Computed values

AlBiO6ScTi (space group R3), biaxially strained by +0.8% in the (0001) plane / DFT-PBEsol / cell volume per atom: 11 Å³/atom
CoMn2O6Sn (space group R3) / BLYP / cell volume per atom: 11 Å³/atom
V2NbN3 (space group P-6) / DFT (LDA) / cell volume per atom: 10 Å³/atom
Ge3N8Sn3 (space group R3) / DFT-PBEsol / cell volume per atom: 13 Å³/atom
BeBr2 (space group Ibam), -2.4% uniaxial strain along [001] / PBE+D3(BJ) / cell volume per atom: 26 Å³/atom [lab value: unstrained BeBr2 (Ibam): volume = 26.77 Å³/atom (diffraction)]
C7GeSi6 (space group R3m), P = 6 GPa / rev-vdW-DF2 / cell volume per atom: 11 Å³/atom
HfN5Ti4 (space group R-3m), -1.5% strain applied along the [11-20] axis / DFT-PBE / cell volume per atom: 10 Å³/atom
SiTi (space group Cmmm), biaxially strained by +1.5% in the (001) plane / PET-OMAD-S (machine-learned potential) / cell volume per atom: 14 Å³/atom